DFT results

compound & symmetry & case & functional & remark & result & expt. \\
\hline
TaZr$_{2}$HfSi$_{4}$ & Pmmm, orthorhombic & - & DFT (PBE) & - & density of states within about 0.2 eV of the Fermi energy 0.494 states/eV per atom & - \\
ordered HgS$_{0.5}$Se$_{0.5}$ & R3m, rhombohedral & - & DFT (PBE) & doubtful & volume 28.9 Å3/atom & - \\
Zn$_{2}$La & Imma, orthorhombic & - & DFT (r2SCAN) & - & unit-cell edge length a 4.675 angstrom; length of lattice vector b 7.627 angstrom; cell length c 7.418 angstrom; ρ$_{calc}$ 6.773 g/cm3; average nearest-neighbor distance 2.794 angstrom; distance from zinc to the closest atom in its first coordination shell 2.620 angstrom & a = 4.689, b = 7.638, c = 7.593 Å (diffraction, on the paper's own axes) \\
ordered AlSb$_{0.5}$As$_{0.5}$ & P$\bar{4}$m2, tetragonal & at p = 4 GPa & rSCAN & - & volume 24.6 Å3/atom & - \\
GaB$_{5}$N$_{3}$P$_{3}$ & P$\bar{6}$m2, hexagonal & at p = 0.5 GPa & rev-vdW-DF2 & - & relative volume change -1.737 % & - \\
Ta3Nb4N7 & I4mm & - & WC & doubtful: it includes the strain energy of another functional's geometry & ΔE$_{f}$ -1.34 eV atom⁻¹ & - \\
MoSe$_{2}$ (molybdenum(IV) selenide) & - & 2D form, in-plane strain: +0.75%, biaxial & MS2 & - & hole effective mass (harmonic mean over directions) 0.593 m₀; E$_{strained}$ − E$_{unstrained}$ 1.299 meV/atom; average in-plane stress (tensile positive) 1.042 N/m & - \\
Pb$_{5}$Li$_{18}$Si$_{3}$ & P3m1, trigonal & - & PET-OMat-S (machine-learned potential) & - & incompressibility 31 GPa & - \\
zinc-blende BP & F-43m & - & PBE+D3 & without LO-TO splitting & highest optical phonon frequency at Γ 812 cm^-1 & highest zone-centre phonon = 794 cm⁻¹ (zinc blende, 300 K, Raman scattering) \\
Sn$_{2}$ZrS$_{6}$ & - & 2D form, using the TiSn$_{2}$S$_{6}$ cell parameters & DFT (PBE) & - & ionization energy 6.50 eV & - \\
Na2BaMgP2O8 & P-3m1 & - & TPSS & doubtful: it includes the strain energy of another functional's geometry & ΔE$_{f}$ -2.61 eV atom⁻¹ & - \\
Sn$_{2}$CGe & P$\bar{4}$m2, tetragonal & - & DFT (r2SCAN) & - & lowest ω$_{opt}$(Γ) (< 0 if imaginary) 77.89 cm^-1 & - \\
Ge$_{7}$Si$_{5}$ & P3m1, trigonal & -1.5% (10$\bar{1}$0) biaxial strain & DFT (PBE) & - & computed electronic band gap 0.00 eV & - \\
LiF (lithium fluoride) & - & +0.8% [001] uniaxial strain & DFT (PBEsol) & - & E$_{strained}$ − E$_{unstrained}$ 0.132 meV/atom; axial stress under uniaxial loading (tensile positive) 0.783 GPa & - \\
Cd3Zn3STe5 & Cm & - & DFT (LDA) & - & ΔE$_{f}$ -0.32 eV atom⁻¹ & - \\
PbSnSi & P3m1, trigonal & - & PET-MAD-S 1.6 (machine-learned potential) & doubtful: it relaxed to a cell whose proportions differ from the given one's by over 8% & lowest ω$_{opt}$(Γ) (< 0 if imaginary) 19.09 cm^-1 & - \\